Calculated properties

* Ta2O3F4 (Cmcm), (1 0 0) slab: r²SCAN+rVV10 ionization energy 9.7 eV
* NaF (P63/mmc), (10-12) slab: r²SCAN ionization energy 6.5 eV
* RhTaO4 (I41md), (1 0 0) slab: r²SCAN ionization energy 6.4 eV
* Ca2Si (P63/mmc), (0001) slab: r²SCAN ionization energy 2.4 eV
* Cs2Cd2O3 (C2/m), (001) surface: r²SCAN+rVV10 ionization energy 2.9 eV
* MoBS3 (P-3m1), (0001) slab: r²SCAN+rVV10 ionization energy 5.5 eV
* β-ZrNCl, (0001) slab: r²SCAN+D4 ionization energy 6.9 eV
* CaSnS3 (C2/c), (2 2 -1) slab: r²SCAN+rVV10 ionization energy 6.1 eV
* Ta3N5 (Cmcm), (1 1 0) slab: r²SCAN+rVV10 ionization energy 5.7 eV; vs expt.: Ta3N5 (orthorhombic, Cmcm): ionisation energy 6.2 eV (nanostructure, UPS)
* c-Zr3N4, (1 0 0) slab: r²SCAN+rVV10 ionization energy 3.5 eV
* Gd2ScC2I (P-3m1), (0001) surface: r²SCAN ionization energy 4.9 eV
* BaCeAs2 (R-3m), (10-14) slab: r²SCAN+rVV10 ionization energy 3.9 eV
* BaAuP (Cmcm), (1 0 0) slab: r²SCAN+rVV10 ionization energy 3.7 eV
* ordered Cd0.5Zn0.5Se0.5S0.5 (R3m), (11-20) slab: r²SCAN+rVV10 ionization energy 6.1 eV
* tetragonal KHF2, (1 1 2) slab: r²SCAN+rVV10 ionization energy 7.8 eV
* ZnAl2Se2S2 (P-4m2), (0 0 1) slab: r²SCAN+rVV10 ionization energy 6.8 eV
* Be(OH)2 (P-4m2), (0 0 1) slab: r²SCAN+rVV10 ionization energy 3.7 eV
* NaCl-type BaO, (1 0 0) slab: r²SCAN ionization energy 3.2 eV; vs expt.: BaO (Fm-3m): ionisation energy 5 eV (photoemission threshold)
* YCl3 (Cmcm), (0 1 0) slab: r²SCAN+D4 ionization energy 7.9 eV
* Ba3SnO (Imma), (1 2 1) slab: r²SCAN+rVV10 ionization energy 1.8 eV
* matlockite-type BaClF, (0 0 1) slab: vdW-DF-cx ionization energy 7.4 eV
* CaYCuBr6 (C2), (0 0 1) slab: r²SCAN+rVV10 ionization energy 5.9 eV
* Lu2CdS4 (Pnma), (101) surface: r²SCAN+rVV10 ionization energy 5.4 eV
* Ce7N8Te2 (C2/m), (20-1) surface: r²SCAN+rVV10 ionization energy 4.2 eV
* CsBO2 (C2), (100) surface: r²SCAN+rVV10 ionization energy 3.7 eV
* AlWO4 (C2/m), (2 0 -1) slab: r²SCAN ionization energy 5.7 eV
* NdPaN2Se (P2/m), (1 1 -1) slab: r²SCAN (remark: 4f levels left out) ionization energy 4.9 eV
* cubic CsPbF3 (Pm-3m), (1 1 0) slab: r²SCAN ionization energy 5.0 eV
* ordered Hg0.5Zn0.5O (R-3m), (01-12) slab: r²SCAN+rVV10 ionization energy 5.3 eV
* CsSi2(NH)(NH2)N2 (P21), (0 0 1) slab: r²SCAN+rVV10 ionization energy 1.9 eV
* CaPb2I6 (I-4m2), (0 0 1) slab: rev-vdW-DF2 ionization energy 5.7 eV
* CsSiHSe (P21/m), (0 0 1) slab: r²SCAN+rVV10 ionization energy 3.4 eV